When TaNiGa (space group P6̄2m) is calculated with PBEsol (remark: doubtful), the phonon-induced electrical resistivity parallel to the basal plane at 300 K is 322.3 micro-ohm cm, the c-axis resistivity due to electron-phonon scattering at 300 K is 158.8 micro-ohm cm, the λ is 0.702 and the average distance an electron travels between collisions at 300 K is 2.360 nm. We ran SCAN+rVV10 on ilmenite-type NiTiO₃ (remark: not the ground state) and found that its largest local magnetic moment (spin contribution) is 1.665 μB. As measured, it has an ordered moment of 2.3 μB (for Ni, neutron diffraction). When GeSe (space group Pmn2₁) is calculated with r2SCAN+rVV10 (remark: without LO-TO splitting), the highest-frequency Γ mode without LO–TO splitting is 165 cm-1. In experiments on GeSe (gamma, hexagonal layered, P63mc), the highest zone-centre phonon is 269 cm⁻¹ (Raman spectroscopy). When trigonal Se (space group P3₁21) (+4.5% biaxial strain in the (0001) plane, other dimensions held) is calculated with LDA (remark: doubtful: it relaxed to a cell whose proportions differ from the given one's by over 8%), the strain energy per atom is 13.43 meV per atom and the average in-plane stress (tensile positive) is 2.113 GPa. We ran r²SCAN on ScPo (space group P6₃/mmc) (remark: without LO-TO splitting) and found that its highest-frequency Γ mode without LO–TO splitting is 183 cm-1. We ran HSEsol on BaCO₃ (space group R3m) (+1% biaxial strain in the (0001) plane) and found that its computed minimum vertical band gap is 6.597 eV, its strain energy per atom is 0.891 meV per atom and its average in-plane stress (tensile positive) is 1.052 GPa. We ran mBEEF on CaLaRu₂Sn₂ (space group P4mm) (+4.5% biaxial strain in the (001) plane) and found that its computed VBM–CBM gap is 0.00 eV. When Ga₂AlN₃ (space group I4̄m2) (+0.8% uniaxial strain along [110]) is calculated with PBEsol, the lowest zone-center optical phonon frequency (negative if imaginary) is 173.1 cm-1, the Tr(κ_L)/3 at 300 K is 112.3 W/mK, the lattice thermal conductivity κ_⊥ (normal to c) at 300 K is 129.3 W/mK and the directionally averaged lattice thermal conductivity at 300 K without isotope scattering is 122.3 W/mK. We ran PBEsol on MnZn6CoN2 (space group I4/mmm) (remark: doubtful) and found that its density of electronic states g(E) within roughly 0.4 eV on either side of the Fermi level is 0.439 states/eV per atom, its DOS spin polarization near E_F is 6.42 %, its polycrystalline shear modulus in the Voigt-Reuss-Hill approximation is 27.19 GPa, its polycrystalline Young's modulus (Hill) is 75.56 GPa, its highest zone-center phonon frequency of the computed cell is 810.4 cm-1 and its largest local magnetic moment (spin contribution) is 1.828 μB. We ran MACE-MPA-0 (machine-learned potential) on NiCN₂ (space group R3̄m) (-1.5% biaxial strain in the (0001) plane) and found that its highest zone-center phonon frequency of the computed cell is 1965 cm-1, its strain energy per atom is 2.894 meV per atom and its average in-plane stress (tensile positive) is -3.296 GPa. When ordered Mg₀.₇₅Zn₀.₂₅S (space group R3̄m) is calculated with HSE06, the computed VBM–CBM gap is 2.82 eV. When BaCu₂Si (space group P6₃/mmc) is calculated with HSE06, the computed VBM–CBM gap is 0.00 eV. We ran B3PW91 on Sn₂SiGeO₈ (space group I4̄m2) and found that its computed minimum vertical band gap is 3.831 eV. When Zr2VC2N (space group I4/mmm) (on the lattice of Zr2TaC2N) is calculated with LDA, the computed VBM–CBM gap is 0.00 eV. When MnCo2Sn (space group Fm-3m) (+2.25% shear strain between [110] and [001]) is calculated with PET-OMat-S (machine-learned potential), the strain energy per atom is 2.363 meV per atom and the τ is 2.494 GPa. We ran TM on Nb₂W (space group C2/m) and found that its density of electronic states g(E) within roughly 0.4 eV on either side of the Fermi level is 0.976 states/eV per atom.